HSE03 run on monoclinic Al₃Ga₂As₅ [Cm] (remark: without LO-TO splitting) finished: highest optical phonon frequency at Γ = 372 cm⁻¹
DFT (PBEsol) run on trigonal AgZnCl₃ [P3̄1m] (remark: without LO-TO splitting) finished: highest optical phonon frequency at Γ = 270 cm⁻¹
r2SCAN meta-GGA run on tetragonal InAgCl₄ [I4̄] (remark: without LO-TO splitting) finished: highest optical phonon frequency at Γ = 313 cm⁻¹
DFT (PBEsol) run on monoclinic ZrScLa₂P₄ [P2/m] (remark: without LO-TO splitting) finished: highest optical phonon frequency at Γ = 324 cm⁻¹
SevenNet-0 (machine-learned potential) run on trigonal V₃SnCGe₃ [P3m1], on the lattice of SnSi3CGe3 (remark: without LO-TO splitting) finished: highest optical phonon frequency at Γ = 671 cm⁻¹
PET-MAD-S 1.6 (machine-learned potential) run on rhombohedral RaLi₄Sb₂ [R3̄m], -0.5% biaxial strain in the (0001) plane (remark: without LO-TO splitting) finished: highest optical phonon frequency at Γ = 365 cm⁻¹
r2SCAN meta-GGA run on MgAg2Sn [P4/mmm] (remark: without LO-TO splitting) finished: highest optical phonon frequency at Γ = 223 cm⁻¹
optB88-vdW run on orthorhombic N (nitrogen) [C222₁], at 1 GPa (remark: without LO-TO splitting) finished: highest optical phonon frequency at Γ = 2430 cm⁻¹; vs experimental value: N2 (Pa-3) at ambient pressure: highest zone-centre phonon 2328 cm⁻¹ (Raman)
r2SCAN meta-GGA run on rhombohedral Zn₃CdO₄ [R3̄m] (remark: without LO-TO splitting) finished: highest optical phonon frequency at Γ = 526 cm⁻¹
r2SCAN meta-GGA run on rhombohedral GaIn₂Y₂N₅ [R3̄m], -2.25% biaxial strain in the (10-10) plane, other dimensions held (remark: without LO-TO splitting) finished: highest optical phonon frequency at Γ = 632 cm⁻¹
MACE-MPA-0 (machine-learned potential) run on orthorhombic Nb₂Ta₂AsN₃ [Pmm2] (remark: doubtful: it relaxed to a cell whose proportions differ from the given one's by over 8%; without LO-TO splitting) finished: highest optical phonon frequency at Γ = 444 cm⁻¹
r2SCAN meta-GGA run on trigonal GaSbNP [P3m1] (remark: without LO-TO splitting) finished: highest optical phonon frequency at Γ = 581 cm⁻¹
r2SCAN meta-GGA run on CaCd2PdPt [Cmcm] (remark: without LO-TO splitting) finished: highest optical phonon frequency at Γ = 207 cm⁻¹
DFT (PBEsol) run on orthorhombic Ti₃TaCN [Imm2] (remark: without LO-TO splitting) finished: highest optical phonon frequency at Γ = 714 cm⁻¹
r2SCAN+D3(BJ) run on trigonal Li₂TeO₃ (lithium tellurite) [P321] (remark: without LO-TO splitting) finished: highest optical phonon frequency at Γ = 765 cm⁻¹
DFT (PBEsol) run on orthorhombic TaLa₃O₇ [C222₁] (remark: without LO-TO splitting) finished: highest optical phonon frequency at Γ = 807 cm⁻¹